## manganese silicide Mn5Si3 [P63/mcm, hexagonal], +3% biaxial strain in (0001), no Poisson relaxation
PBEsol results
average nearest-neighbor distance: 2.326 angstrom
shortest center-to-vertex distance in the Si coordination polyhedron: 2.346 angstrom
largest Si–ligand distance in the first coordination shell: 2.709 angstrom

## potassium zinc phosphide KZnP [P63/mmc, hexagonal]
revPBE results
V/N: 26.0 Å³/atom
expt.: volume 24.48 Å³/atom (diffraction)

## Ta2SiN [P4/mmm, tetragonal]
PET-OMat-S (machine-learned potential) results
elastic tensor component C44: 41.60 GPa
νH: 0.354
longitudinal sound velocity vl (polycrystalline): 5.316 km/s
S-wave velocity of the polycrystalline material: 2.527 km/s
elastic-constant Debye temperature TD: 350.8 K

## PbSiSb2 [R3m, rhombohedral]
PW91 results
computed bandgap: 0.00 eV

## PbSe [Fm-3m], on the lattice of PbS
PBEsol results
bulk modulus B0: 82 GPa
expt.: PbSe (rock salt, Fm-3m): bulk modulus 47.9 GPa (298 K, high-pressure neutron powder diffraction)

## Sr2FeCuO6 [Fm-3m]
PBEsol results
density of states within about 0.2 eV of the Fermi energy: 0.428 states/eV per atom
spin polarisation near the Fermi level: -36.45 %
largest atomic spin magnetic moment: 2.307 μB

## tungsten molybdenum silicide W2MoSi6 [C222, orthorhombic], uniaxial strain ε = -1% along [001]
HSE06 results
computed bandgap: 0.30 eV

## chromium(III) chloride (CrCl3), 2D sheet, biaxial in-plane strain ε = +2%
PBEsol results
magnetic moment per atom: 0.75 μ_B/atom

## magnesium cadmium zinc oxide MgCd2ZnO4 [Pm, monoclinic], uniaxial strain ε = +2% along [001]
PBEsol results
harmonic mean of the directional hole effective masses: 0.352 m_e
strain energy: 1.396 meV per atom
applied uniaxial stress (σ > 0 for tension): 1.560 GPa

## yttrium tin nitride Y3Sn6N11 [P4bm, tetragonal]
HSE06@PBE results
computed smallest valence-to-conduction band gap at the same k-point: 1.997 eV

## hafnium molybdenum silicide Hf2MoSi6 [I4/mmm, tetragonal], same cell size and shape as W2MoSi6
SCAN results
density of states within about 0.2 eV of the Fermi energy: 0.474 states/eV per atom

## HfWS3Se [P3m1]
rev-vdW-DF2 results
formation enthalpy: -1.01 eV/atom

## zirconium titanium germanide ZrTi9Ge6 [Amm2, orthorhombic], pressurized to 9 GPa
PBE results
density of states within about 0.4 eV of the Fermi energy: 0.702 states/eV per atom

## lithium bismuth oxide Li5BiO [F-43m, cubic], pressurized to 4 GPa
r2SCAN+D4 results
conduction-band effective mass: 0.11 m_e

## Cs2SnPbCl3Br3 [Pm, monoclinic], pressurized to 4.5 GPa
LDA results
remark: doubtful: it relaxed to a cell whose proportions differ from the given one's by over 8%
V/N: 28.6 Å³/atom

## tungsten molybdenum selenide WMoSe4 [P-6m2, hexagonal], +1.5% biaxial strain in (0001), no Poisson relaxation
HSE06@PBE results
computed bandgap: 1.21 eV
expt.: Mo0.5W0.5Se2 (monolayer, P63/mmc): optical gap 1.57 eV (monolayer, 300 K, photoluminescence)